When monoclinic Ni2ZnSi2 in C2/m, No. 12 is calculated with HSE06 hybrid DFT, the heat of formation is -0.28 eV atom⁻¹.
When tetragonal Ca2Sc2O5 in P4/mmm, No. 123 is calculated with rigid-ion Morse (force field), the elastic stiffness coefficient c44 is 23.98 GPa, the VRH Poisson's ratio is 0.329, the longitudinal sound velocity v_l (polycrystalline) is 7.837 km s⁻¹, the transverse acoustic velocity v_T in polycrystalline form is 3.955 km s⁻¹ and the Debye temperature derived from elastic moduli is 549.5 K.
We ran WC on hexagonal SrP in P63/mmc, No. 194 (starting model isostructural with NiAs) and found that its mean density of states in a window of roughly ±0.2 eV centred on E_F is 1.058 states/eV per atom, its mean carrier speed at the Fermi energy is 3.301 10⁵ m/s and its energy difference ΔE with respect to the C2/m phase is 245.8 meV/atom.
When orthorhombic LuCu2Si in Cmcm, No. 63 is calculated with DFT (PBEsol), the mean density of states in a window of roughly ±0.2 eV centred on E_F is 0.420 states/eV per atom.
We ran r2SCAN+SOC on cubic Fe3Ge in Pm-3n, No. 223 and found that its mean density of states in a window of roughly ±0.2 eV centred on E_F is 0.375 states/eV per atom, its largest local magnetic moment (spin contribution) is 2.750 Bohr magnetons and its maximum on-site orbital magnetic moment (absolute value) is 0.061 Bohr magnetons. In the lab, Fe3Ge (Pm-3m) shows an ordered moment of 2.2 μB (for Fe, by magnetisation measurements).
When triclinic C11H20N2O3 in P1, No. 1 (pressure: 4 GPa) is calculated with rVV10, the electron effective mass m* is 4.59 m_e.
When MgZnO2 in I-42d (+0.75% biaxial strain in the (001) plane) is calculated with GW (G0W0@PBE), the calculated band gap E_g is 3.76 eV. In experiments on MgZnO2 (alloy, P63mc), the band gap is 4.5 eV (film).
We ran r2SCAN+D3(BJ) on monoclinic Zr2SOH2Br2 in Pm, No. 6 and found that its electron effective mass m* is 1.80 m_e.
We ran HSE06 hybrid DFT on LiZrCoSi in P42/mmc and found that its calculated band gap E_g is 0.00 eV.
When tetragonal Gd2MoO2 in I4/mmm, No. 139 is calculated with DFT (PBEsol), the ρ is 7.736 g/cm³, the average distance from each atom to its closest neighbor is 2.481 angstrom, the unit cell dimension a is 3.886 angstrom, the unit-cell parameter c is 12.57 angstrom and the mean distance between the molybdenum site and the 20 closest atoms is 3.618 angstrom.
We ran HSE06+BSE on tetragonal CSe2 in P42/mnm, No. 136 (shear strain of +1.5% between the [110] and [001] directions) and found that its exciton binding energy (lowest direct state) is 2.231 eV.
We ran optPBE-vdW on monoclinic Ag4HgGe2O7 in Cc, No. 9 (remark: doubtful: the gap is so narrow that the bands may be crossed or inverted) and found that its calculated E_g^dir is 0.376 eV.
When tetragonal TiMoWO9 in P4mm, No. 99 is calculated with r2SCAN meta-GGA, the volume is 14.1 Å3/atom.
We ran LDA (VWN) on TaPtSe2Te2 in P-3m1 and found that its mean density of states in a window of roughly ±0.2 eV centred on E_F is 0.437 states/eV per atom.
When Ta2HfS2Se4 in P3m1 (at 3 GPa) is calculated with EV93, the mean density of states in a window of roughly ±0.2 eV centred on E_F is 0.555 states/eV per atom.
When tetragonal Ru3Co3Ni in I4mm, No. 107 (-1.5% (001) biaxial strain) is calculated with DFT (PBEsol), the net magnetization is 0.48 μ_B/atom.
When tetragonal CrCoPt6 in P4mm, No. 99 (-1% (001) biaxial strain) is calculated with PET-OMat-S (machine-learned potential), the elastic strain energy is 2.321 meV/atom and the average in-plane stress (tensile positive) is -2.590 GPa.
We ran DFT (PBEsol) on rhombohedral ZnAl4As4Te in R3m, No. 160 and found that its elastic stiffness coefficient c13 is 36.20 GPa, its elastic stiffness coefficient c33 is 129.7 GPa, its elastic stiffness coefficient c44 is 31.01 GPa, its VRH Poisson's ratio is 0.275, its longitudinal sound velocity v_l (polycrystalline) is 5.233 km s⁻¹ and its transverse acoustic velocity v_T in polycrystalline form is 2.916 km s⁻¹.
When B2 NiAl in Pm-3m is calculated with PET-OMat-S (machine-learned potential), the Hill-averaged shear modulus G_H is 73.47 GPa, the E_VRH is 190.8 GPa, the total energy with respect to the CuPt structure type is -252.6 meV/atom, the VRH Poisson's ratio is 0.298, the longitudinal sound velocity v_l (polycrystalline) is 6.571 km s⁻¹ and the transverse acoustic velocity v_T in polycrystalline form is 3.523 km s⁻¹. As measured, it has a shear modulus of 71.5 GPa (B2, 298 K), a Young's modulus of 193 GPa (polycrystal, 295 K) and a Poisson's ratio of 0.318 (ultrasonic pulse-echo).
We ran r2SCAN meta-GGA on orthorhombic Ca2Rh2Zn in Immm, No. 71 and found that its heat of formation is -0.49 eV atom⁻¹.
We ran SevenNet-0 (machine-learned potential) on triclinic C14H14Cl2N2OZn in P-1, No. 2 (remark: doubtful: it includes the strain energy of another functional's geometry) and found that its heat of formation is -0.27 eV atom⁻¹.
We ran r2SCAN+D3(BJ) on monoclinic C6H7NSe3 in P21/m, No. 11 and found that its heat of formation is 0.08 eV atom⁻¹.
We ran vdW-DF-cx on Sr2W3O8 in C2/m (-1.2% biaxial strain in the (010) plane) and found that its mean density of states in a window of roughly ±0.4 eV centred on E_F is 0.135 states/eV per atom.
We ran r2SCAN meta-GGA on Y2TiCoSi2 in P-4m2 and found that its unit cell dimension a is 3.964 angstrom, its unit-cell parameter c is 7.253 angstrom, its ρ is 4.965 g/cm³ and its average distance from each atom to its closest neighbor is 2.670 angstrom.